Crystal, Symmetry, System, Functional, Remark, Result, observed
NiCN₂, R3̄m, "-4.5% biaxial strain in (0001), no Poisson relaxation", HSE06 hybrid DFT, doubtful: two programs disagree under PBEsol, highest spin magnetic moment among all atomic sites 1.612 μ_B; energy difference ΔE with respect to the unstrained lattice 33.93 meV per atom; mean in-plane stress σ∥ (positive = tensile) -13.24 GPa, -
M'-type TaGdO₄, -, under +4.5% shear between [010] and [100], r2SCAN meta-GGA, -, highest spin magnetic moment among all atomic sites 6.928 μ_B; energy difference ΔE with respect to the unstrained lattice 5.801 meV per atom; τ 3.255 GPa, -
CuAcF₆, C2/m, under an applied pressure of 7.5 GPa, r2SCAN+rVV10, -, highest spin magnetic moment among all atomic sites 1.241 μ_B, -
Mg2Sc2MoWO8, C2/m, +1.5% uniaxial strain along [010], r2SCAN+D3(BJ)-ATM, not the ground state, highest spin magnetic moment among all atomic sites 1.598 μ_B, -
MoV₂TiO₆, R3, -, r2SCAN+SOC, doubtful, highest spin magnetic moment among all atomic sites 1.956 μ_B; maximum absolute site-resolved orbital moment m_orb 0.049 μ_B, -
VMoTe₄, P6̄m2, -4.5% uniaxial strain parallel to [11̄00], optB88-vdW, -, highest spin magnetic moment among all atomic sites 0.940 μ_B, -
wolframite-type MoNiO₄, -, biaxially strained by +1% in the (010) plane, r2SCAN meta-GGA, not the ground state, highest spin magnetic moment among all atomic sites 1.654 μ_B; energy difference ΔE with respect to the unstrained lattice 1.871 meV per atom; mean in-plane stress σ∥ (positive = tensile) 2.823 GPa, "unstrained MoNiO4 (C2/m): ordered moment = 1.45 μB (for Ni, 1.5 K, neutron powder diffraction)"
NiTa2S2O4, Cm, -, r2SCAN+rVV10, -, highest spin magnetic moment among all atomic sites 1.605 μ_B, -
FeLaBa₂O₆, Fm3̄m, -, EV93, not the ground state, highest spin magnetic moment among all atomic sites 2.476 μ_B, -
LaMnSbO6, P312, -, DFT (PBEsol), -, highest spin magnetic moment among all atomic sites 2.511 μ_B, -
MgMnC2O6, R-3, -1.5% biaxial strain in the (10-10) plane, HSE06 hybrid DFT, -, highest spin magnetic moment among all atomic sites 4.483 μ_B; energy difference ΔE with respect to the unstrained lattice 2.829 meV per atom; mean in-plane stress σ∥ (positive = tensile) -3.118 GPa, -
MnNa₃H₆, R3̄, biaxially strained by -3.6% in the (112̄0) plane, HSE06 hybrid DFT, -, highest spin magnetic moment among all atomic sites 1.715 μ_B; energy difference ΔE with respect to the unstrained lattice 6.727 meV per atom; mean in-plane stress σ∥ (positive = tensile) -2.854 GPa, -
CrZnP₂O₇, P1, -, DFT (PBEsol), doubtful, highest spin magnetic moment among all atomic sites 3.181 μ_B, -
V₂MgTe₄, C2/m, -, r2SCAN+rVV10, -, highest spin magnetic moment among all atomic sites 2.191 μ_B, -
Mn3HgTe4, P1, -3% uniaxial strain along [010], HSE06 hybrid DFT, -, highest spin magnetic moment among all atomic sites 4.476 μ_B, -
VNbF₆, I4/mmm, +0.5% uniaxial strain parallel to [110], HSE06 hybrid DFT, -, highest spin magnetic moment among all atomic sites 2.406 μ_B; energy difference ΔE with respect to the unstrained lattice 0.285 meV per atom; σ_uniaxial (tensile > 0) 1.117 GPa, -